* sinoite (disilicon dinitride oxide): r2SCAN volume 11.9 Å³/atom; vs observed: volume 11.76 Å³/atom (diffraction)
* TaNb5N6 in No. 8, -1.5% biaxial strain in the (001) plane: PET-OMAD-S (machine-learned potential) volume 10.2 Å³/atom
* cubic double perovskite Sr2MnMoO6 in Fm-3m: r2SCAN energy of formation -2.66 eV/atom
* LiBaBiTeO6 in No. 216: PBE energy of formation -1.62 eV/atom
* ScSn3N4 in Pm-3m: r2SCAN volume 13.5 Å³/atom
* rubidium hexafluoromanganate(IV) (Rb2MnF6) in No. 225: PBEsol energy of formation -2.72 eV/atom
* chromium sulfide bromide (CrSBr), atomically thin sheet, -2.4% uniaxial strain in its plane, at right angles to a shortest lattice vector: HSE06 electron affinity 5.15 eV
* hcp La in P63/mmc, +3% biaxial strain in the (0001) plane, other dimensions held: revPBE+SOC density of states within about 0.2 eV of the Fermi level 1.822 states/eV per atom